Calculated properties

GGA-PBEsol run on CdPbSSe in R3m, +1.5% biaxial strain parallel to (112̄0) finished: mh* (harmonic average over directions) = 0.396 m_e, elastic strain energy = 2.915 meV/atom, mean in-plane stress σ∥ (positive = tensile) = 1.383 GPa
PET-OMat-S (machine-learned potential) run on InAu₂BiSb₂ in R3m finished: average volume per atom = 27.2 Å^3/atom
MACE-MPA-0 (machine-learned potential) run on hexagonal FeTe in P6₃/mmc, -0.5% [0001] uniaxial strain finished: elastic strain energy = 0.157 meV/atom, uniaxial stress (tension positive) = -0.538 GPa
GGA-PBEsol run on Cs₂PbGeI₆ in Fm3̄m finished: calculated minimum vertical band gap = 0.747 eV
HSE06@PBE run on SrF₂ in P4₂/mnm finished: calculated band-gap energy = 8.38 eV
SCAN run on SrCoAsO₂ in P4/mmm finished: calculated band-gap energy = 0.00 eV
r2SCAN meta-GGA run on InGaAl₂AsSb₃ in Pm, +2% [010] uniaxial strain finished: elastic strain energy = 2.924 meV/atom, uniaxial stress (tension positive) = 1.607 GPa
GGA-PBE run on TiRuSb in F-43m, on the lattice of TiNiSb finished: electronic density of states near the Fermi level (within about 0.2 eV) = 1.352 states/eV per atom, Fermi velocity averaged over the Fermi surface = 2.492 10⁵ m/s
r2SCAN meta-GGA run on PbSrTa2O6 in P4/mmm, -0.75% biaxial strain in the (110) plane finished: electronic density of states near the Fermi level (within about 0.2 eV) = 0.363 states/eV per atom, elastic strain energy = 1.221 meV/atom, mean in-plane stress σ∥ (positive = tensile) = -1.953 GPa
GGA-PBEsol run on Zr₁₀Al₇ in P3̄1m finished: electronic density of states near the Fermi level (within about 0.4 eV) = 0.982 states/eV per atom
MACE-MPA-0 (machine-learned potential) run on tetragonal K2SnBr6 in P4/mnc, +2.4% biaxial strain in the (001) plane finished: elastic strain energy = 1.718 meV/atom, mean in-plane stress σ∥ (positive = tensile) = 0.273 GPa
MACE-MPA-0 (machine-learned potential) run on PtRu₃ in R3̄m finished: average volume per atom = 14.4 Å^3/atom
r2SCAN meta-GGA run on CdZnSSe in P3m1 finished: calculated minimum vertical band gap = 1.137 eV; vs observed: Cd0.5Zn0.5S0.5Se0.5 (wurtzite, P63mc): band gap 2.43 eV (film, 300 K, optical transmission)
DFT-LDA run on InSe, sheet finished: valence band maximum below the vacuum level = 6.14 eV
HSE06 hybrid DFT run on Mg₃As₂ in Pn3̄m, fixed Mg₃P₂ cell finished: calculated band-gap energy = 1.50 eV; vs observed: unstrained Mg3As2 (cubic, Ia-3): band gap 2.6 eV
GGA-PBE run on TiVSi₂ in Pmmm finished: electronic density of states near the Fermi level (within about 0.2 eV) = 0.704 states/eV per atom, Fermi velocity averaged over the Fermi surface = 3.661 10⁵ m/s, VRH shear modulus G = 57.17 GPa, polycrystalline Young's modulus (Hill) = 151.8 GPa, Poisson's ratio νH in the Hill approximation = 0.328, aggregate compressional wave velocity VP = 6.918 km s⁻¹
GGA-PBE run on AlSb in F-43m, -2% uniaxial strain along [111] finished: calculated band-gap energy = 0.93 eV; vs observed: unstrained AlSb (F-43m): band gap 1.62 eV (300 K)
PBE+U run on HgCr₄O₇ in C2/c finished: calculated E_CBM − E_VBM over the mesh k-points only (may exceed the true Eg, taken as 0 if below 0.1 eV) = 0.78 eV
GGA-PBE run on Cd2SnO4 in Pbam finished: average volume per atom = 13.2 Å^3/atom; vs observed: volume 12.51 Å³/atom (diffraction)
PW91 run on Ge₂HfTiO₆ in P4/mmm finished: calculated minimum vertical band gap = 1.690 eV
CHGNet 0.3.0+D3(BJ) (machine-learned potential) run on Co₂GeSi in P2₁ finished: average volume per atom = 11.2 Å^3/atom
PET-MAD-S 1.6 (machine-learned potential) run on Cs₂AuF₄ in I4/mmm finished: average volume per atom = 21.9 Å^3/atom
r2SCAN meta-GGA run on WS₂, 2D slab finished: valence band maximum below the vacuum level = 5.92 eV
MEAM (force field) run on Co2Ni5Al7 in P2/m, -1.2% biaxial strain in the (010) plane finished: elastic strain energy = 2.429 meV/atom, mean in-plane stress σ∥ (positive = tensile) = -2.669 GPa